Simulation summary

r2SCAN+rVV10 gives Sc6Se2S3 [C2/m] a bulk modulus of 89 GPa.
r²SCAN gives K2O3S [P-3m1] a bulk modulus of 34 GPa.
r2SCAN+rVV10 gives ScTe5 (scandium telluride) [Cmcm] a bulk modulus of 24 GPa.
r²SCAN predicts that Ti7V(CO3)16 [P-1] has a bulk modulus of 37 GPa.
r²SCAN predicts that Y4S3 (yttrium sulfide) [Cmmm] has a bulk modulus of 84 GPa.
r²SCAN gives Hf2TaB6 (hafnium tantalum boride) [P6/mmm] a bulk modulus of 275 GPa.
r²SCAN predicts that TiTa2C2 (titanium tantalum carbide) [C2/c] has a bulk modulus of 233 GPa.
r²SCAN gives In3Se4 (indium selenide) [C2/m] a bulk modulus of 29 GPa.
r2SCAN+rVV10 gives BS4Tb5 [I4/m] a bulk modulus of 99 GPa.
r²SCAN gives GeInSe3 [P-31m] a bulk modulus of 23 GPa.
r2SCAN+rVV10 predicts that Ca8Ga2Al intermetallic [C2/m] has a bulk modulus of 28 GPa.
r²SCAN predicts that MgTi4N5 [Immm] has a bulk modulus of 268 GPa.
GGA-PBEsol gives FeBe12 intermetallic [I4/mmm] a bulk modulus of 135 GPa.
r²SCAN gives Ga6O12Sr4Te [I-43m] a bulk modulus of 80 GPa.
r2SCAN+rVV10 predicts that In2SnS (indium tin sulfide) [I-42d] has a bulk modulus of 46 GPa.
r2SCAN+rVV10 gives SrTm2O4 (strontium thulium oxide) [Pnma] a bulk modulus of 138 GPa.
r2SCAN+rVV10 predicts that La4Zn2O (lanthanum zinc oxide) [I4/mmm] has a bulk modulus of 60 GPa.
In experiments on Mo2C (Pbcn), the bulk modulus is 307 GPa (by high-pressure x-ray diffraction). r²SCAN predicts that Mo2C (molybdenum carbide) [Pbcn] has a bulk modulus of 308 GPa.
r²SCAN predicts that Sr24MgIr7O48 (strontium magnesium iridium oxide) [P-1] has a bulk modulus of 100 GPa.
r²SCAN gives NiGa2Se4 (nickel gallium selenide) [P-3m1] a bulk modulus of 28 GPa.
r²SCAN predicts that Ni3RhGe2 (nickel rhodium germanide) [Pmc21] has a bulk modulus of 195 GPa.
r²SCAN gives Ba2ZrO3 [Immm] a bulk modulus of 83 GPa.
r2SCAN+D4 gives Ga2SSe [P-3m1] a bulk modulus of 33 GPa.
r²SCAN gives CePd2Ga3 [P6/mmm] a bulk modulus of 112 GPa.